Computed values

* cubic STO [Pm-3m], -4.5% [111] uniaxial strain, lateral dimensions fixed: GW (G0W0 from PBE) computed band gap 3.29 eV [experimental value: unstrained SrTiO3 (perovskite, Pm-3m): band gap = 3.25 eV (ellipsometry)]